Computed values

compound	symmetry	theory	Poisson's ratio νH in the Hill approximation	vL (polycrystal) [km/s]	S-wave velocity of the polycrystalline material [km/s]	θD from elastic constants [K]	experiment
half-Heusler ScNiSb	F-43m	LDA	0.248	5.691	3.294	416.4	-
Au	-	LAK	0.442	2.620	0.846	106.9	Poisson's ratio = 0.42 (fcc, as drawn), longitudinal speed of sound = 3.24 km/s (polycrystal, 295 K), transverse speed of sound = 1200 m/s (293 K, hard-drawn), Debye temperature = 165 K (compiled low-temperature limit)
rock-salt PbSe	Fm-3m	PBE	0.256	3.245	1.859	197.8	Poisson's ratio = 0.29 (rock salt, ultrasonic sound velocity), longitudinal speed of sound = 3220 m/s, or 3.22 km/s (NaCl type), transverse speed of sound = 1750 m/s (300 K, ultrasonic pulse-echo), Debye temperature = 138 K (cubic, single crystal)
zinc-blende BeSe	F-43m	PBEsol	0.224	5.916	3.527	452.6	-